Computed values

IrV2C [R3m, no. 160] was studied in r2SCAN-L, where its volume equals 11.5 Å³/atom.
Ni2TaMg [P4/mmm, no. 123] was studied in DFT (LDA), where its density of states within about 0.2 eV of the Fermi level equals 0.580 states/eV per atom and its mean Fermi velocity equals 3.834 10⁵ m/s.
Within DFT-r2SCAN, Al4NbZr [F-43m, no. 216] (+1% biaxial strain in the (001) plane) is found to have a density of 4.785 g/cm³, a mean distance to the nearest neighbour of 2.755 Å, a shortest distance from Nb to its first shell of neighbours of 3.044 Å, a longest distance from Nb to its first shell of neighbours of 3.205 Å and a strain normal to the (001) plane of -0.439 %.
Within DFT-HSE06, AlIn3AsP3 [Pmm2, no. 25] is found to have a computed smallest direct gap of 1.675 eV.
In experiments on unstrained CuAu3 (Pm-3m), the volume is 15.58 Å³/atom (diffraction). Within vdW-DF3-opt2, CuAu3 [I4/mmm, no. 139] (+2.4% biaxial strain in the (100) plane) is found to have a volume of 16.2 Å³/atom.
Within DFT-HSE06, MoTaNb2 [C2/m, no. 12] (on the lattice of Nb2WMo) is found to have a density of states within about 0.2 eV of the Fermi level of 0.949 states/eV per atom and a mean Fermi velocity of 6.262 10⁵ m/s.
Within r2SCAN+rVV10, AuZn2Al6 [P-62m] is found to have a volume of 16.2 Å³/atom.
Within DFT-PBEsol, LaRuGe3 [I4mm] is found to have a resistivity times mean free path, ρλ (along c) of 12.51 10⁻¹⁶ Ω m².
Within r2SCAN+SOC, BaNi2P2 [I4/mmm] (at 1.5 GPa) is found to have a density of states within about 0.2 eV of the Fermi level of 0.674 states/eV per atom.
AuPt4 [C2/m, no. 12] was studied in optB88-vdW, where its volume equals 16.2 Å³/atom.
MgNbRuIr [F-43m] was studied in DFT-r2SCAN (remark: without LO-TO splitting), where its highest zone-center phonon equals 332 cm-1.
Within HISS+SOC, NbSbP2O10 [P4mm, no. 99] (+0.8% biaxial strain in the (001) plane) is found to have a computed smallest direct gap of 4.223 eV.
LiAuH2 [R-3m] (-3% uniaxial strain along [11-20]) was studied in PBEsol+D3, where its energy relative to the unstrained cell equals 1.828 meV/atom and its uniaxial stress, positive in tension equals -2.121 GPa.
tungsten(IV) oxide [R3m, no. 160] was studied in HSE06+D3(BJ), where its computed band gap equals 1.64 eV.
CaVZnF6 [P312] (+1.2% biaxial strain in the (0001) plane) was studied in DFT-HSE06 (remark: without LO-TO splitting), where its highest zone-center phonon equals 438 cm-1.
dititanium nitride [Pmmn, no. 59] was studied in DFT-HSE06, where its computed band gap equals 0.00 eV.
Within MACE-MPA-0 (machine-learned potential), Cu5Os [Cmmm, no. 65] is found to have a lowest optical phonon at the zone centre (negative if imaginary) of 120.2 cm⁻¹.
ZnBa3O4 [Cmmm, no. 65] was studied in GW (G0W0@r2SCAN), where its computed band gap equals 2.72 eV.
InAlB2N4 [Pm] was studied in DFT-HSE06, where its computed band gap equals 3.50 eV.
Within PET-MAD-S 1.6 (machine-learned potential), InSc2Se [R-3m, no. 166] is found to have a shear modulus (Hill average) of 38.05 GPa, a Young's modulus (Hill average) of 97.31 GPa, an elastic constant C11 of 118.4 GPa, an elastic constant C12 of 43.76 GPa, an elastic constant C13 of 53.48 GPa and an elastic constant C33 of 122.3 GPa.
Within DFT (LDA), NiLi5 [P-62m, no. 189] is found to have a formation energy of 0.08 eV/atom.
Within PET-OMat-S (machine-learned potential), Pd4PtAg4 [I4/mmm] (-1% uniaxial strain along [001]) is found to have a lowest optical phonon at the zone centre (negative if imaginary) of 95.79 cm⁻¹.
CoCa4 [Pm-3m, no. 221] was studied in r2SCAN-L, where its volume equals 33.3 Å³/atom.
GaInO3 [Pcca, no. 54] (on the lattice of BiGaO3) was studied in DFT-r2SCAN, where its mean distance to the nearest neighbour equals 1.937 Å and its mean distance from the In site to its 4 nearest neighbours equals 2.166 Å.
Cd3MgBa2Ge4 [C222, no. 21] (+0.5% biaxial strain in the (001) plane) was studied in DFT-HSE06, where its energy relative to the unstrained cell equals 0.337 meV/atom and its mean in-plane stress, positive in tension equals 0.417 GPa.
Mo10AlSn [C2/m] was studied in SCAN+rVV10, where its volume equals 15.7 Å³/atom.
Within HSEsol, AlCoRuHf [F-43m, no. 216] is found to have a lowest optical phonon at the zone centre (negative if imaginary) of 211.9 cm⁻¹.
Rb2PoI6 [I4/m, no. 87] was studied in DFT-r2SCAN, where its lowest optical phonon at the zone centre (negative if imaginary) equals 14.38 cm⁻¹, its mean electronic relative permittivity equals 4.553 and its long-wavelength refractive index (mean over directions) equals 2.134.
sodium lutetium sulfide [R-3m, no. 166] (+1.5% biaxial strain in the (0001) plane) was studied in DFT-PBEsol (remark: without LO-TO splitting), where its highest zone-center phonon equals 275 cm-1.
Within DFT-PBEsol, ZnPtHf [Cmcm, no. 63] is found to have a volume of 16.8 Å³/atom.
Within HSE03, AlKF2Cl2 [P4/mmm, no. 123] is found to have a computed smallest direct gap of 6.601 eV and a hole mass (harmonic mean over directions) of 1.419 m_e.
Within PET-MAD-S 1.6 (machine-learned potential), Ga3InSb4 [R3m, no. 160] (remark: without LO-TO splitting) is found to have a highest zone-center phonon of 217 cm-1.